HSE run on rock salt zinc oxide (space group Fm-3m, #225), uniaxial [001] strain of +0.5% finished: calculated smallest direct gap = 3.878 eV, energy relative to the unstrained cell = 0.104 meV/atom, uniaxial stress, positive in tension = 0.685 GPa [experimental value: unstrained ZnO (P63mc): band gap 3.16 eV (powder, diffuse reflectance)]
r²SCAN+D3(BJ)-ATM run on Tl2Ga2Se3Te (space group R3m, #160), +0.8% (0001) biaxial strain finished: volume = 29.6 Å³ per atom
HSE12 run on Heusler HfCo2Ga, uniaxial [111] strain of -3% (remark: doubtful; without LO-TO splitting) finished: top optical phonon = 237 cm⁻¹
r²SCAN run on SrCuSeF (space group P4/nmm, #129) finished: density = 5.689 g/cm³, mean distance to the nearest neighbour = 2.497 Å, lattice constant a = 4.054 Å, lattice constant c = 8.848 Å, mean distance from the Se site to its 4 nearest neighbours = 2.514 Å [experimental value: a = 4.063, c = 8.842 Å (diffraction)]
GGA-PBEsol run on Ni3CuSn2 (space group P6/mmm, #191) finished: resistivity times mean free path, ρλ (in the basal plane) = 25.63 10⁻¹⁶ Ω m², resistivity times mean free path, ρλ (along c) = 8.405 10⁻¹⁶ Ω m², Poisson's ratio (Hill average) = 0.328, longitudinal speed of sound in a polycrystal = 4.891 km/s, transverse speed of sound in a polycrystal = 2.476 km/s, elastic Debye temperature = 330.3 K
vdW-DF3-opt2 run on orthorhombic indium monosulfide (space group Pnnm, #58) finished: volume = 23.6 Å³ per atom [experimental value: volume 23.29 Å³/atom (diffraction)]
Hartree-Fock run on WMo3SSe7 (space group P3m1, #156), under an applied pressure of 1.5 GPa (remark: doubtful: the k-mesh, or the interpolation on it, may be too coarse) finished: calculated band gap = 3.74 eV
rMS-RPBEl run on CsInSe (space group C2/m) finished: mean electron mass = 0.54 electron masses
HSE run on LiCrSe2 (space group R3m, #160) finished: hole mass (harmonic mean over directions) = 0.539 m_e, shear modulus (Hill average) = 16.59 GPa, Young's modulus (Hill average) = 45.08 GPa, elastic constant C11 = 112.0 GPa, elastic constant C12 = 30.93 GPa, elastic constant C13 = 22.06 GPa
DFT-LDA run on Na2PdH6 (space group Fm-3m, #225) finished: mean electron mass = 0.41 electron masses
HSE run on TaCo2Al (space group Fm-3m, #225) finished: density of states within about 0.2 eV of the Fermi level = 0.150 states/eV per atom, spin polarisation near the Fermi level = 84.94 %, largest spin moment on one atom = 1.374 μB [experimental value: ordered moment 0.75 μB (for Co)]
r²SCAN+D3(BJ) run on Hf4Ta4Se3S (space group I4mm) (remark: doubtful: two programs disagree under rVV10) finished: lattice constant c = 19.18 Å